Calculated properties

NiRhP6 (C2/m) by r²SCAN -> largest site-resolved magnetic moment 0.13 Bohr magnetons, saturation magnetic polarisation J_s 0.02 T, abs((N_↑ − N_↓)/(N_↑ + N_↓)) at E_F 5 %
HfMn2Pt3Sb3 (Imm2) by r²SCAN -> largest site-resolved magnetic moment 4.27 Bohr magnetons, saturation magnetic polarisation J_s 0.56 T, abs((N_↑ − N_↓)/(N_↑ + N_↓)) at E_F 92 %, energy by which FM order is favored over the best competing order 38 meV per magnetic atom
monoclinic Na6Cu7O14 (C2/m) by r²SCAN (remark: the magnetic order is undecided) -> largest site-resolved magnetic moment 0.07 Bohr magnetons, saturation magnetic polarisation J_s 0.04 T, abs((N_↑ − N_↓)/(N_↑ + N_↓)) at E_F 90 %
trigonal Y3Be2B4 (P-3m1) by r2SCAN+rVV10 (remark: the magnetic order is undecided) -> largest site-resolved magnetic moment 0.09 Bohr magnetons, saturation magnetic polarisation J_s 0.05 T, abs((N_↑ − N_↓)/(N_↑ + N_↓)) at E_F 9 %
orthorhombic Cr4C3 (Cmmm) by r²SCAN -> largest site-resolved magnetic moment 1.64 Bohr magnetons, saturation magnetic polarisation J_s 0.00 T, energy by which FM order is favored over the best competing order -124 meV per magnetic atom
Fe3Pd4 (C2/m) by r²SCAN -> largest site-resolved magnetic moment 3.29 Bohr magnetons, saturation magnetic polarisation J_s 1.26 T, abs((N_↑ − N_↓)/(N_↑ + N_↓)) at E_F 55 %, energy by which FM order is favored over the best competing order 20 meV per magnetic atom
orthorhombic V3Si2O8 (Cmce) by HSE -> largest site-resolved magnetic moment 2.04 Bohr magnetons, saturation magnetic polarisation J_s 0.00 T, energy by which FM order is favored over the best competing order -107 meV per magnetic atom
Ag2Nb7O19 (C2) by r²SCAN (remark: the magnetic order is undecided) -> largest site-resolved magnetic moment 0.36 Bohr magnetons, saturation magnetic polarisation J_s 0.00 T
cubic MnFeSb (F-43m) by r²SCAN -> largest site-resolved magnetic moment 3.94 Bohr magnetons, saturation magnetic polarisation J_s 0.43 T, abs((N_↑ − N_↓)/(N_↑ + N_↓)) at E_F 95 %, energy by which FM order is favored over the best competing order -173 meV per magnetic atom
monoclinic SrLaNiTaO6 (Pc) by r2SCAN+U -> largest site-resolved magnetic moment 1.71 Bohr magnetons, saturation magnetic polarisation J_s 0.00 T, energy by which FM order is favored over the best competing order -7 meV per magnetic atom
Li2Ca9PbNi4Si8O32 (P1) by r²SCAN (remark: the magnetic order is undecided) -> largest site-resolved magnetic moment 1.66 Bohr magnetons, saturation magnetic polarisation J_s 0.07 T, energy by which FM order is favored over the best competing order -1 meV per magnetic atom
monoclinic Ag4GaTa3O12 (P21/m) by r²SCAN -> largest site-resolved magnetic moment 0.40 Bohr magnetons, saturation magnetic polarisation J_s 0.10 T, abs((N_↑ − N_↓)/(N_↑ + N_↓)) at E_F 100 %, energy by which FM order is favored over the best competing order 5 meV per magnetic atom
GdZr6ReO16 (I422) by r²SCAN -> largest site-resolved magnetic moment 6.88 Bohr magnetons, saturation magnetic polarisation J_s 0.00 T, energy by which FM order is favored over the best competing order -0.9 meV per magnetic atom
tetragonal CsNi25Sn5Te10 (P4/m) by r2SCAN+rVV10 -> largest site-resolved magnetic moment 0.31 Bohr magnetons, saturation magnetic polarisation J_s 0.00 T, abs((N_↑ − N_↓)/(N_↑ + N_↓)) at E_F 0.00 %, energy by which FM order is favored over the best competing order -8 meV per magnetic atom
UFeAs (Pnma) by r²SCAN (remark: the magnetic order is undecided) -> largest site-resolved magnetic moment 1.15 Bohr magnetons, saturation magnetic polarisation J_s 0.21 T, abs((N_↑ − N_↓)/(N_↑ + N_↓)) at E_F 100 %
MnCoRhSb (F-43m) by r²SCAN -> largest site-resolved magnetic moment 3.88 Bohr magnetons, saturation magnetic polarisation J_s 1.19 T, abs((N_↑ − N_↓)/(N_↑ + N_↓)) at E_F 100 %, energy by which FM order is favored over the best competing order 190 meV per magnetic atom; vs experimental value: MnCoRhSb (alloy, F-43m): saturation moment per atom 1.375 μB (5 K, SQUID magnetometry)
CoNi2OsRh2Pt4 (P4mm) by r²SCAN (remark: the magnetic order is undecided) -> largest site-resolved magnetic moment 2.23 Bohr magnetons, saturation magnetic polarisation J_s 0.00 T, abs((N_↑ − N_↓)/(N_↑ + N_↓)) at E_F 0.00 %, energy by which FM order is favored over the best competing order -2.1 meV per magnetic atom
Hf2CoPb (P4/nmm) by r²SCAN (remark: the magnetic order is undecided) -> largest site-resolved magnetic moment 1.52 Bohr magnetons, saturation magnetic polarisation J_s 0.00 T, abs((N_↑ − N_↓)/(N_↑ + N_↓)) at E_F 0.00 %, energy by which FM order is favored over the best competing order -2.2 meV per magnetic atom
rhombohedral Ag21Cu3Si7BO32 (R3) by r²SCAN -> largest site-resolved magnetic moment 0.63 Bohr magnetons, saturation magnetic polarisation J_s 0.13 T, abs((N_↑ − N_↓)/(N_↑ + N_↓)) at E_F 58 %, energy by which FM order is favored over the best competing order 6 meV per magnetic atom
Fe3Ga2 (C2/m) by r²SCAN -> largest site-resolved magnetic moment 2.67 Bohr magnetons, saturation magnetic polarisation J_s 1.38 T, abs((N_↑ − N_↓)/(N_↑ + N_↓)) at E_F 45 %, energy by which FM order is favored over the best competing order 70.4 meV per magnetic atom
trigonal Bi10MnTe7 (P3m1) by r2SCAN+rVV10 (remark: the magnetic order is undecided) -> largest site-resolved magnetic moment 4.50 Bohr magnetons, saturation magnetic polarisation J_s 0.10 T, abs((N_↑ − N_↓)/(N_↑ + N_↓)) at E_F 11 %, energy by which FM order is favored over the best competing order 0.0 meV per magnetic atom
orthorhombic MnSi2 (Cmce) by r²SCAN -> largest site-resolved magnetic moment 1.60 Bohr magnetons, saturation magnetic polarisation J_s 0.01 T, abs((N_↑ − N_↓)/(N_↑ + N_↓)) at E_F 4 %, energy by which FM order is favored over the best competing order -63 meV per magnetic atom
hexagonal La15Ge9O (P63mc) by r²SCAN (remark: the magnetic order is undecided) -> largest site-resolved magnetic moment 0.11 Bohr magnetons, saturation magnetic polarisation J_s 0.04 T, abs((N_↑ − N_↓)/(N_↑ + N_↓)) at E_F 20 %
triclinic Cr5Si2O12 (P-1) by r2SCAN+U+rVV10 -> largest site-resolved magnetic moment 2.44 Bohr magnetons, saturation magnetic polarisation J_s 0.00 T, energy by which FM order is favored over the best competing order -27 meV per magnetic atom
tetragonal Y2Sc2SnSiO (P4/nmm) by r²SCAN -> largest site-resolved magnetic moment 0.23 Bohr magnetons, saturation magnetic polarisation J_s 0.13 T, abs((N_↑ − N_↓)/(N_↑ + N_↓)) at E_F 28 %, energy by which FM order is favored over the best competing order 9 meV per magnetic atom
triclinic AuGe7V16O48 (P1) by r2SCAN+U (remark: the magnetic order is undecided) -> largest site-resolved magnetic moment 0.83 Bohr magnetons
Heusler TiMnCo2 (Fm-3m) by r²SCAN -> largest site-resolved magnetic moment 3.35 Bohr magnetons, saturation magnetic polarisation J_s 1.17 T, abs((N_↑ − N_↓)/(N_↑ + N_↓)) at E_F 84 %, energy by which FM order is favored over the best competing order 163 meV per magnetic atom
monoclinic CsV3O6 (P21/m) by r²SCAN (remark: the magnetic order is undecided) -> largest site-resolved magnetic moment 1.04 Bohr magnetons, saturation magnetic polarisation J_s 0.30 T
Y4O (P-3m1) by r²SCAN (remark: the magnetic order is undecided) -> largest site-resolved magnetic moment 0.36 Bohr magnetons, saturation magnetic polarisation J_s 0.05 T, abs((N_↑ − N_↓)/(N_↑ + N_↓)) at E_F 46 %, energy by which FM order is favored over the best competing order -3 meV per magnetic atom
cubic Sr3Ga2V3O12 (Ia-3d) by r²SCAN -> largest site-resolved magnetic moment 0.74 Bohr magnetons, saturation magnetic polarisation J_s 0.14 T, energy by which FM order is favored over the best competing order 1 meV per magnetic atom
RbKLi2Mn4As4 (Pmma) by r²SCAN -> largest site-resolved magnetic moment 4.06 Bohr magnetons, saturation magnetic polarisation J_s 0.00 T, energy by which FM order is favored over the best competing order -388 meV per magnetic atom
orthorhombic Cu(NO3)2 (Cmc21) by r2SCAN+U -> largest site-resolved magnetic moment 0.70 Bohr magnetons, saturation magnetic polarisation J_s 0.00 T, energy by which FM order is favored over the best competing order -14 meV per magnetic atom